{"compound": "BaMg2As2O8", "space_group": "R-3", "method": "HSE", "calculated smallest valence-to-conduction band gap at the same k-point [eV]": 5.759}
{"compound": "Hg₂Cd₃S₅", "space_group": "R3m", "method": "GGA-PBEsol", "enthalpy of formation [eV atom⁻¹]": -0.5}
{"compound": "CsKLiSb", "space_group": "R3m", "method": "GGA-PBEsol", "B_0 [GPa]": 8}
{"compound": "LiNbO2", "space_group": "P63/mmc", "system": "+2.4% biaxial strain in the (11-20) plane", "method": "r²SCAN", "mean atomic volume [A^3/atom]": 10, "expt.": "unstrained LiNbO2 (P63/mmc): volume 9.66 Å³/atom (diffraction)"}
{"compound": "In₅As₄Sb", "space_group": "R3m", "system": "at p = 1.5 GPa", "method": "GFN1-xTB (tight binding)", "remark": "without LO-TO splitting", "highest phonon wavenumber at q = 0 (without LO–TO splitting) [cm^-1]": 243}
{"compound": "MgAgSe₂O₆", "space_group": "C2/m", "system": "+2.4% strain along [100], no Poisson relaxation", "method": "r²SCAN", "softest optical mode frequency at q = 0 (negative if unstable) [cm^-1]": 100.5}
{"compound": "chalcopyrite CdGeAs₂", "system": "uniaxially strained by -3% along [110]", "method": "HSE", "calculated smallest valence-to-conduction band gap at the same k-point [eV]": 0.574, "strain energy [meV atom⁻¹]": 6.395, "uniaxial stress (tension positive) [GPa]": -2.702, "expt.": "unstrained CdGeAs2 (I-42d): band gap 0.53 eV (0 K)"}
{"compound": "MgLa2Y", "space_group": "P4mm", "method": "r²SCAN", "mean atomic volume [A^3/atom]": 33}
{"compound": "Hf₂NSe", "space_group": "P6₃/mmc", "method": "HSE12s+SOC", "DOS within ~0.2 eV of E_F [states/eV per atom]": 0.368}
{"compound": "TaO", "space_group": "Fm-3m", "method": "HSE", "mean atomic volume [A^3/atom]": 11, "expt.": "volume 10.50 Å³/atom (diffraction)"}
{"compound": "SnGeSi", "space_group": "P3m1", "system": "-1% biaxial strain in the (0001) plane", "method": "GGA-PBEsol", "DOS within ~0.2 eV of E_F [states/eV per atom]": 0.054, "strain energy [meV atom⁻¹]": 2.327, "average in-plane stress (tensile positive) [GPa]": -1.465}
{"compound": "RbMoTeO₆", "space_group": "P312", "system": "uniaxially strained by +1% along [0001]", "method": "DFT-LDA", "DOS within ~0.2 eV of E_F [states/eV per atom]": 0.215}